Computed values

With HSE06, we obtain for Zr<sub>3</sub>Ni<sub>7</sub>P<sub>4</sub> (C2/m) a calculated band gap of 0.00 eV.
With r2SCAN, we obtain for YCu<sub>2</sub>Zn<sub>3</sub> (P6/mmm) a calculated band gap of 0.00 eV.
Calculations on AgNp<sub>2</sub>I<sub>8</sub> (C2/m) with r2SCAN+rVV10 yield a calculated band gap of 0.00 eV.
With HSE06, we obtain for Ba<sub>4</sub>RhAsI<sub>2</sub> (P2/m) a calculated band gap of 1.22 eV.
With r2SCAN+rVV10, we obtain for C<sub>15</sub>H<sub>18</sub>N<sub>4</sub>O<sub>2</sub> (P-1) a calculated band gap of 3.76 eV.
With r2SCAN+rVV10, we obtain for MnNbSe<sub>4</sub> (C2/m) a calculated band gap of 0.00 eV.
Calculations on Rb2ZrI4Br2 (I4/mmm) with HSE06 yield a calculated band gap of 2.65 eV.
Calculations on CsOCN (Ima2) with HSE06 yield a calculated band gap of 5.99 eV.
Calculations on vuagnatite (CaAlSiO<sub>4</sub>(OH)) with HSE06 yield a calculated band gap of 7.35 eV.
With HSE06, we obtain for Ra<sub>2</sub>CrF<sub>6</sub> (Cmce) a calculated band gap of 3.74 eV.
Calculations on Y<sub>4</sub>AsS<sub>3</sub> (I4/mmm) with r2SCAN yield a calculated band gap of 0.00 eV.
Calculations on CaMg<sub>30</sub>VO<sub>32</sub> (P4/mmm) with HSE06 yield a calculated band gap of 3.20 eV.
Calculations on NiGeF<sub>6</sub> (P-31c) with r2SCAN+U yield a calculated band gap of 5.26 eV.
With HSE06, we obtain for ordered W<sub>0.75</sub>Mo<sub>0.25</sub>Te<sub>0.5</sub>Se<sub>1.5</sub> (P-6m2) a calculated band gap of 1.12 eV.
With HSE06, we obtain for L-SbOF a calculated band gap of 4.18 eV.
Calculations on CoMnP2O7 (P1) with HSE06 yield a calculated band gap of 4.57 eV.
With HSE06, we obtain for WC-type ZrSe a calculated band gap of 0.00 eV.
With HSE06, we obtain for PdSe2 (P21/c) a calculated band gap of 1.04 eV. Measurements on PdSe2 (layered pentagonal, Pbca) find a band gap of 0.5 eV (optical transmission and reflection).
With HSE06, we obtain for CaScAuSn (F-43m) a calculated band gap of 0.00 eV.
Calculations on BaTi<sub>3</sub>(BO<sub>3</sub>)<sub>4</sub> (C2) with HSE06 yield a calculated band gap of 1.54 eV.
With HSE06, we obtain for Ba<sub>7</sub>Ta<sub>3</sub>O<sub>15</sub> (P1) a calculated band gap of 2.07 eV.
Calculations on NaYS<sub>2</sub> (R-3m) with GW (G₀W₀@r2SCAN) yield a calculated band gap of 4.02 eV. As measured, NaYS2 (R-3m) has an optical gap of 4.01 eV (at room temperature, from photoluminescence excitation spectra, on an Eu-doped single crystal).
With HSE06, we obtain for AuSeBr (Pnma) a calculated band gap of 1.11 eV.
Calculations on BiS<sub>2</sub> (C2/m) with GW (G₀W₀@r2SCAN) yield a calculated band gap of 1.88 eV. Measurements on BiS2 (monoclinic high-pressure phase, C2/m) find a band gap of 1.1 eV (powder, UV-Vis-NIR spectroscopy).